{"formula": "triclinic MgFe₅V₆O₂₄", "sg": "No. 1", "xc": "r2SCAN+U", "computed bandgap [eV]": 0.5}
{"formula": "D03 Ta₃W", "xc": "DFT (r2SCAN)", "bulk modulus B_0 [GPa]": 229}
{"formula": "rhombohedral Hf₂W₃Re", "sg": "No. 166", "xc": "DFT (r2SCAN)", "ρ [g/cc]": 16.92, "energy above the lowest-energy combination of other phases [meV/atom]": -12, "atomization energy per atom [eV/atom]": 7.62, "N(E_F) [per eV per atom]": 0.39}
{"formula": "orthorhombic LiTlCu₂Cd₂In₂S₈", "sg": "No. 25", "xc": "r2SCAN+rVV10", "ρ [g/cc]": 4.83, "energy above the lowest-energy combination of other phases [meV/atom]": 41, "atomization energy per atom [eV/atom]": 3.49}
{"formula": "tetragonal W₃Ga₂Si₄", "sg": "No. 139", "xc": "r2SCAN+rVV10", "volume per atom [Å³ per atom]": 14}
{"formula": "triclinic Cr₉Si₂O₁₅(CH₃)₂(BO₃)", "sg": "No. 2", "xc": "r2SCAN+U+rVV10", "volume per atom [Å³ per atom]": 12}
{"formula": "M-type GdTaO4", "sg": "C2/c", "xc": "PBEsol, at the ground state's structure", "estimated depth of the Ce³⁺ 5d level below the conduction band edge [eV]": 0.16}
{"formula": "monoclinic Cu₂Ti₃O₈", "sg": "No. 12", "xc": "r2SCAN+U", "bulk modulus B_0 [GPa]": 143}
{"formula": "hexagonal AcF₃", "sg": "No. 194", "xc": "DFT (r2SCAN)", "volume per atom [Å³ per atom]": 15}
{"formula": "trigonal RbAlGeO₄", "sg": "No. 159", "xc": "DFT (r2SCAN)", "net spin moment [Bohr magnetons per atom]": 0.0}
{"formula": "trigonal SrCu₂SiS₄", "sg": "No. 152", "experimental value": "band gap = 3.04 eV (powder, 295 K, diffuse reflectance)", "xc": "DFT (r2SCAN)", "computed bandgap [eV]": 2.4}
{"formula": "Co5AlTe2", "sg": "I4/mmm", "xc": "DFT (r2SCAN)", "remark": "the magnetic order is undecided", "maximum local magnetic moment [μB]": 2.06, "magnetisation μ_0M [T]": 0.55, "unsigned degree of spin polarisation at E_F [%]": 39, "energy gain of the FM state over the most stable alternative spin configuration [meV per magnetic atom]": 0.0}